First-principles data

CsK2P2RbZn [No. 160]
functional: DFT-PBEsol
theoretical lowest direct bandgap: 1.000 eV

BrSi2 [No. 166]
functional: rev-vdW-DF2
theoretical lowest direct bandgap: 1.453 eV

ClO2Rb [No. 63], (001)-plane biaxial strain: +1%, cell clamped out of plane
functional: r²SCAN+D4
theoretical lowest direct bandgap: 3.406 eV

GeO4Zn2 [No. 121]
functional: hybrid DFT (HSE06)
theoretical lowest direct bandgap: 4.017 eV
lab value: GeO4Zn2 (willemite, R-3): band gap 4.6 eV

K2Pd3Se4 [Fmmm]
functional: hybrid DFT (HSE06)
theoretical lowest direct bandgap: 1.802 eV

AlBrS [No. 12]
functional: DD-r²SCANH
theoretical lowest direct bandgap: 5.496 eV

CdPb3SSeTe2 [No. 8]
functional: mBJ
theoretical lowest direct bandgap: 1.336 eV

O6ScY3 [No. 148], under uniaxial strain of -1% in the [11-20] direction
functional: hybrid DFT (HSE06)
theoretical lowest direct bandgap: 6.200 eV

Bi2BrIZn4 [No. 82]
functional: SCAN
theoretical lowest direct bandgap: 0.285 eV

Si3Sn [No. 156], +1.5% (0001) biaxial strain
functional: B1WC
theoretical lowest direct bandgap: 0.661 eV

As2Cd2CsK [No. 99]
functional: hybrid DFT (HSE06)
theoretical lowest direct bandgap: 0.868 eV

Cs2KOBr [P4/mmm]
functional: MN12-SX
remark: doubtful: the run may have ended in a false, metastable or unconverged electronic or spin state
theoretical lowest direct bandgap: 0.785 eV

CsNa2P [No. 166]
functional: DFT (LDA)
theoretical lowest direct bandgap: 0.302 eV

Ag2KPSe4 [No. 121]
functional: hybrid DFT (HSE06)
theoretical lowest direct bandgap: 2.060 eV
hole effective mass (harmonic mean over directions): 0.521 m₀

AsGa2InP2 [No. 119], at p = 0.5 GPa
functional: hybrid DFT (HSE06)
theoretical lowest direct bandgap: 1.644 eV

Ba2OBrI [C2/m], on the lattice of Sr2OBrI
functional: DFT-PBEsol
remark: doubtful: two programs disagree under PBEsol
theoretical lowest direct bandgap: 3.004 eV

Cs2H4Mg [No. 139]
functional: mTASK
theoretical lowest direct bandgap: 7.087 eV

Mg6SeTe5 [No. 146]
functional: DD-PBE0
theoretical lowest direct bandgap: 3.515 eV

AlGa2In2P5 [No. 44]
functional: r²SCANh
theoretical lowest direct bandgap: 2.439 eV

La4O4Se3 [No. 38], -1.6% (010) biaxial strain
functional: HISS
theoretical lowest direct bandgap: 2.215 eV
lab value: unstrained La4O4Se3 (Amm2): optical gap 1.9 eV (roughly, at an unstated temperature, by diffuse reflectance)

rhombohedral Ca3O5Si, under uniaxial strain of +0.5% in the [0001] direction
functional: M06-2X
theoretical lowest direct bandgap: 7.082 eV

O5PbSrZr [No. 2], in the unit cell of CaZrPbO5
functional: hybrid DFT (HSE06)
theoretical lowest direct bandgap: 3.055 eV

rock-salt InN, under uniaxial strain of -3% in the [110] direction
functional: PBEsol+D3
remark: doubtful: the gap is so narrow that the bands may be crossed or inverted
theoretical lowest direct bandgap: 1.073 eV
lab value: unstrained InN (P63mc): band gap 0.7 eV (photoluminescence)

LuNa3O3 [No. 221]
functional: hybrid DFT (HSE06)
theoretical lowest direct bandgap: 3.126 eV
hole effective mass (harmonic mean over directions): 0.699 m₀